Simulation summary

When zinc-blende ILi is calculated with SCAN, the cell volume per atom is 32.6 Å³/atom. In the lab, ILi (Fm-3m) shows a volume of 27.00 Å³/atom (diffraction). We ran PET-OMat-S (machine-learned potential) on IrPt (space group P-6m2) and found that its cell volume per atom is 15.1 Å³/atom. When K2PdC2 (potassium palladium carbide) (space group P-3m1, no. 164) (+1.5% uniaxial strain along [0001]) is calculated with PET-OMAD-S (machine-learned potential), the cell volume per atom is 23.6 Å³/atom. When HgTe (space group F-43m) (at 4 GPa) is calculated with SCAN, the cell volume per atom is 31.6 Å³/atom. In experiments on HgTe (F-43m) at ambient pressure, the volume is 34.01 Å³/atom (diffraction). When AlB2N3 (space group I-4m2, no. 119) (-1% biaxial strain in the (100) plane) is calculated with PBEsol, the cell volume per atom is 7.2 Å³/atom. When intermetallic IrAl3 (space group P6_3/mmc, no. 194) is calculated with PBE, the cell volume per atom is 15.5 Å³/atom. When graphite (C) (space group P6_3/mmc, no. 194) is calculated with optB88-vdW, the cell volume per atom is 8.8 Å³/atom. In experiments on it, the volume is 8.82 Å³/atom (diffraction). When hexagonal GaN is calculated with MACE-MPA-0 (machine-learned potential), the cell volume per atom is 11.7 Å³/atom. When GaN (P63mc) is measured, the volume is 11.52 Å³/atom (diffraction). When L10 PtZn (space group P4/mmm, no. 123) (at 7.5 GPa) is calculated with LDA, the cell volume per atom is 13.1 Å³/atom. Experiment gives PtZn (P4/mmm) at ambient pressure a volume of 14.40 Å³/atom (diffraction). When LiH (lithium hydride) (space group Fm-3m, no. 225) is calculated with PBE, the cell volume per atom is 8.1 Å³/atom. Experiment gives it a volume of 8.45 Å³/atom (diffraction). We ran PBEsol on NaCl-type SY (at 1 GPa) and found that its cell volume per atom is 20.1 Å³/atom. Experimentally, SY (Fm-3m) at ambient pressure has a volume of 20.65 Å³/atom (diffraction). We ran PBE on α-Ti and found that its cell volume per atom is 17.5 Å³/atom. Measurements on Ti (P63/mmc) find a volume of 17.66 Å³/atom (diffraction).